Computed values

DFT (r2SCAN) run on Mn2N3 [Cmc21] (remark: the magnetic order is undecided) finished: site magnetic moment (max.) = 2.04 μB, net magnetization = 0.00 T, absolute DOS spin polarization at E_F = 0.00 %, FM stabilisation energy against the most favourable competing order = -2 meV per magnetic atom
HSEsol run on layered caesium antimony iodide finished: magnetic moment per atom = 0.00 μ_B/atom
a learned potential, Reuss's bound at 300 K, on a structure that the potential relaxed and DFT didn't run on YAP (yttrium monoaluminate) finished: MLFF Reuss bound on the bulk modulus at room temperature = 206.2 GPa; vs experiment: bulk modulus 204 GPa (room-temperature measured value quoted from Poirier)
DFT (r2SCAN) run on Na4Mg4Pb3 [C2/m] finished: crystallographic density D_x = 4.73 g/cm^3, decomposition energy (negative if stable) = 26 meV atom⁻¹, atomization energy per atom = 1.99 eV atom⁻¹, electronic DOS g(E_F) = 0.04 per eV per atom